RuAsS (space group P21) by PBEsol+DMFT => theoretical band gap E_g 0.98 eV; vs experiment: RuAsS (arsenopyrite type, P21/c): optical gap 1.2 eV (298 K, approximate, diffuse reflectance)
NiCo (space group Pmma), at 10 GPa by DFT (LDA) => theoretical band gap E_g 0.00 eV
ReTa4Te10 (space group Cm), (001)-plane biaxial strain: +2% by optPBE-vdW => theoretical band gap E_g 0.00 eV
Ba2In2P2O (space group I4/mmm) by DFT-HSE06 => theoretical band gap E_g 0.00 eV
SnTiBa2O6 (space group Fm-3m) by HSEsol => theoretical band gap E_g 4.45 eV
CuAgPtCo (space group Pmm2), using the CoNiAgCu cell parameters by rMS-RPBEl => theoretical band gap E_g 0.00 eV
manganese aluminum boride MAB phase, +2% strain along the [001] axis, no transverse cell relaxation by DFT-HSE06 => theoretical band gap E_g 0.00 eV; vs experiment: unstrained Mn2AlB2 (Cmmm): band gap 0 eV (metallic, no gap)
VLi2F6 (space group P-31m) by DFT-PBEsol => theoretical band gap E_g 0.00 eV
Co2W (space group Fd-3m) by TM => theoretical band gap E_g 0.00 eV
Pt4TaLa2Si3 (space group P-4m2), using the Ca2TaPt4Si3 cell parameters by DFT-HSE06 => theoretical band gap E_g 0.00 eV
C6I2N4S2 (space group P21/c), at 6 GPa by HSE06+D3 => theoretical band gap E_g 0.96 eV
MnTi4Se8 (space group R-3m) by TASK => theoretical band gap E_g 0.00 eV
Nb2ScLaSi2 (space group Ima2), using the LuScNb2Si2 cell parameters by r2SCAN+SOC => theoretical band gap E_g 0.00 eV
Co2MoCrTi4 (space group P4/mmm) by DFT-HSE06 => theoretical band gap E_g 0.00 eV
MnPt3Ni12 (space group P4/mmm) by DFT (LDA) => theoretical band gap E_g 0.00 eV
Sc2Se (space group P63mc) by DFT-r2SCAN => theoretical band gap E_g 0.00 eV
VZrHfS6 (space group Cm), alternating spin-up and spin-down (010) planes by rVV10 => theoretical band gap E_g 0.00 eV
Sb4As2TeS3 (space group Cm), uniaxial strain ε = -0.8% along [010] by HSE06+D3 => theoretical band gap E_g 0.58 eV
PbSr5Se6 (space group P-31m) by r2SCAN0 => theoretical band gap E_g 3.93 eV
Zr2HfS3Te3 (space group Cm), (001)-plane biaxial strain: +2.4% by DFT (LDA) => theoretical band gap E_g 0.00 eV
Mo2Ta5 (space group C2/m) by DFT-HSE06 => theoretical band gap E_g 0.00 eV
Cs4RbCuSb2 (space group R-3m), +1% uniaxial strain along [1-100] by DFT-HSE06 => theoretical band gap E_g 1.16 eV
Y3Zn2Ga (space group P-3m1), +2.4% biaxial strain in the (0001) plane, other dimensions held by r2SCAN+SOC => theoretical band gap E_g 0.00 eV
KAsHf2O6 (space group Amm2), at 6 GPa by HSE06@PBE => theoretical band gap E_g 5.14 eV
TiSSe (space group I212121) by DFT-HSE06 => theoretical band gap E_g 1.68 eV
In3NAs2 (space group P3m1) by DFT (LDA) => theoretical band gap E_g 0.00 eV
tetrafluoroethylene (space group P21/c) by BLYP+D3(BJ) => theoretical band gap E_g 4.91 eV
NbBiSn2O6 (space group R3) by optB88-vdW => theoretical band gap E_g 1.85 eV
cupric oxide (space group P42/mmc), (110)-plane biaxial strain: +2.25% by DFT-r2SCAN => theoretical band gap E_g 0.00 eV
Ca3Au2Zn2Sb4 (space group P-3m1) by DFT-HSE06 => theoretical band gap E_g 0.00 eV
C7H5Br2NO2 (space group P-1), uniaxial strain ε = +3% along [001] by SG4 => theoretical band gap E_g 2.65 eV
ScSbS (space group P4/nmm) by HSE12 (remark: doubtful) => theoretical band gap E_g 0.40 eV